With r2SCAN meta-GGA, we obtain for Na2Cr2Al2O7 (Cc) a largest local magnetic moment (spin contribution) of 2.900 Bohr magnetons.
Calculations on orthorhombic ordered MnSe0.5Te0.5 (C222) with RPBE yield a largest local magnetic moment (spin contribution) of 4.037 Bohr magnetons.
With GGA-PBEsol, we obtain for orthorhombic CrAsO4 (Cmcm) (remark: not the ground state) a largest local magnetic moment (spin contribution) of 2.764 Bohr magnetons.
With r2SCANh, we obtain for triclinic MnNaO2 (P-1) a largest local magnetic moment (spin contribution) of 3.700 Bohr magnetons. In the lab, it shows an ordered moment of 2.92 μB (for Mn, neutron powder diffraction).